DFT results

Formula & Space group & System & Theory & Result & measured \\
\hline
AlCo6Fe5 & - & film with its surfaces parallel to the (001) planes, about 12 Å thick ({110} on the underlying cubic axes) & PBEsol & lattice constant a 3.968 Å; lattice constant b 5.612 Å; mean distance to the nearest neighbour 2.391 Å; height between the outermost atoms 10.00 Å & - \\
rhombohedral AuBa2FO2 & #166 & - & HSE06 & lattice constant a 4.233 Å; lattice constant c 26.37 Å; density 6.362 g/cm³; mean distance to the nearest neighbour 2.343 Å; mean distance from Au to its 2 nearest neighbours 1.999 Å & - \\
cubic HfNi4Pt & #216 & Au substitutional on Pt, 1 in 4 & r2SCAN & lattice constant a 6.712 Å; mean distance from the doped site to its 16 nearest neighbours 2.825 Å; change in volume per atom 0.616 % & - \\
tetragonal C4NbTa4 & #87 & N substitutional on C, 1 in 16 & r2SCAN & lattice constant a 6.987 Å; lattice constant c 4.467 Å; mean distance from the doped site to its 6 nearest neighbours 2.224 Å; change in volume per atom -0.362 % & - \\
tetragonal PdPt2Y & #123 & - & r2SCAN & lattice constant a 4.064 Å; lattice constant c 4.163 Å & - \\
Y2TiNbSi2 & P-4m2 & - & r2SCAN & lattice constant a 4.003 Å; lattice constant c 7.747 Å & - \\
trigonal Au2Ba3P4Zn2 & #164 & Al substitutional on Zn, 1 in 8 & r2SCAN & lattice constant a 4.324 Å; lattice constant c 16.56 Å; mean distance from the doped site to its 4 nearest neighbours 2.478 Å; change in volume per atom 0.115 % & - \\
Sc2RuPd & P4/mmm & Nb substituting for Sc, 1 in 16 & r2SCAN & lattice constant a 3.252 Å; lattice constant c 6.417 Å; mean distance from the doped site to its 14 nearest neighbours 2.965 Å; change in volume per atom -0.165 % & - \\
trigonal Mo3Se2Te6Ti & #156 & - & r²SCAN+rVV10 & lattice constant a 3.528 Å; lattice constant c 27.66 Å & - \\
tetragonal BaGa6Pd & #123 & - & r2SCAN & lattice constant a 4.471 Å; lattice constant c 8.080 Å & - \\
HfAu2In & Fm-3m & - & r2SCAN & lattice constant a 6.735 Å & a = 6.514 Å (diffraction) \\
orthorhombic LiRb2S4V & #70 & - & PBEsol & lattice constant a 5.767 Å; lattice constant b 13.05 Å; lattice constant c 23.00 Å & a = 5.813, b = 13.083, c = 23.164 Å (diffraction, on the paper's own axes) \\